formula  symmetry  system  method  remark  result  experiment
LaNb2Ni9  C2/m  neutral Nb vacancy, 36-atom cell, from the pure elements  PET-OMat-S (machine-learned potential)  -  formation energy 2.11 eV  -
Pb4Se4SnTe  Cm, no. 8  neutral Se-on-Pb antisite (SePb) (site 3 of 4), 30-atom cell, from the pure elements  DFT-r2SCAN  -  formation energy 2.70 eV  -
Cd3S4Se2Zn3  P-4m2, no. 115  neutral S vacancy (VS) (site 2 of 2), 24-atom cell, from the pure elements  BLYP+D3(BJ)  -  formation energy 3.40 eV  -
B2 BaSe  -  -  DFT-r2SCAN  -  volume 31.5 Å³ per atom  BaSe (Fm-3m): volume 35.94 Å³/atom (diffraction)
BiInPd2Ti2  I-42d, no. 122  -  SevenNet-0+D3(BJ) (machine-learned potential)  -  lowest optical phonon at the zone centre (negative if imaginary) 48.65 cm⁻¹  -
(100) AlCuGa2Sr surface  I-4m2, no. 119  8.4 Å film  DFT-HSE06  -  work function 3.72 eV  -
rock-salt ScSe  Fm-3m, no. 225  Re substituting for Sc (ReSc), 6.25% Re  DFT-r2SCAN  -  density of states within about 0.4 eV of the Fermi level 0.559 states/eV per atom  -
CuRhTi  I4mm, no. 107  neutral O in an interstitial position (O(i)), 27-atom cell, from the pure elements  DFT-r2SCAN  -  formation energy -1.51 eV  -
Al  R-3m  (11-20) surface, 11.4 Å film  DFT-HSE06  doubtful: it includes the strain energy of another functional's geometry  surface energy 1.00 J/m²  Al (fcc, Fm-3m): mean surface energy 1.1 J/m²
Rh2Sn3  P63/mmc  -  PET-MAD-S 1.6 (machine-learned potential)  -  shear modulus (Hill average) 40.10 GPa; Young's modulus (Hill average) 107.4 GPa; elastic constant C11 148.1 GPa; elastic constant C12 94.03 GPa; elastic constant C13 88.44 GPa; elastic constant C33 163.7 GPa  -
BeZnS2  Pna21  (100) surface, 9.3 Å film  HISS  -  ionization potential 7.26 eV  -
Ge3O2Sc4Y2  I4/mmm, no. 139  neutral Y vacancy (VY), 33-atom cell, from the pure elements  DFT (LDA)  doubtful: it includes the strain energy of another functional's geometry  formation energy 3.76 eV  -